ScI adsorbed on the Al/Sc termination of Al3Sc(111) by RPBE//rev-vdW-DF2 (remark: the same calculation in rev-vdW-DF2 missed its lab check) => formation energy E_f with respect to solid scandium and gaseous HI and H2 -1.99 eV
Si self-diffusion along the Σ5 (310)[001] symmetric tilt grain boundary in diamond-cubic Si, q = 0 e by DD-PBE0 (remark: not checked against measurements; not relaxed in its magnetic state; a lower path may exist) => silicon vacancy migration barrier in the [001] direction 1.74 eV
freestanding (100)-oriented monoclinic ZrO2 (P21/c) thin film with a thickness of 6 cation layers, 1 O replaced by NH on each surface per 28 Å² cell by HSE06 on r²SCAN+rVV10 geometries (remark: this method missed its lab check; sensitive to the arrangement of H; the k-mesh can miss a band edge) => ionization energy from the bulk VBM averaged over both surfaces 7.01 eV
ordered Hf0.5Zr0.5O2 [Cmmm, No. 65], tantalum atom occupying a hafnium lattice site (TaHf) by HSE06 => nearest-neighbour Ta–O distance, charge state +1 1.98 Å, magnitude of the Ta displacement from its lattice site for defect charge +1 0.01 Å, nearest-neighbour Ta–O distance, charge state 0 2.01 Å, magnitude of the Ta displacement from its lattice site for defect charge 0 0.00 Å, nearest-neighbour Ta–O distance, charge state -3 1.99 Å, magnitude of the Ta displacement from its lattice site for defect charge -3 0.37 Å
dissociation of adsorbed CH3CH2CH3 into adsorbed CH3CHCH3 and H on the Co/Si-terminated CoSi(100) surface by optB88-vdW//rev-vdW-DF2 (remark: not checked against measurements) => reaction energy for separately adsorbed reactants and products 0.30 eV
amorphous In-Ga-Zn-O (In:Ga:Zn = 3:2:1), In atom (bonded to 4 O; to 5 O without the defect; 2.71 Å from the defect) at an O vacancy holding one H (charge +1; as H on metal; the missing O was bonded to 2 In, 1 Ga and 1 Zn; nearest metals Ga at 1.9 Å, Zn at 2.5 Å, In at 2.7 Å, In at 3.1 Å and In at 3.6 Å) by HSE06 on r²SCAN geometries (remark: such values missed their lab check, which had only other elements; a learned potential made the glass) => QCC C_Q for In-115 -412 MHz
gaseous Ge(OEt), name: ethoxogermanium by binary-encounter-Bethe (BEB) theory on Hartree-Fock orbitals with an ωB97M-V threshold (remark: not checked against measurements) => peak total electron-impact ionisation cross-section 10.5 Å², peak position of the electron-impact ionization cross section 70 eV
Al9Rh2 [P21/c, No. 14] by rev-vdW-DF2 => average volume per atom 16.2 A^3/atom [expt.: volume = 16.11 Å³/atom (diffraction)]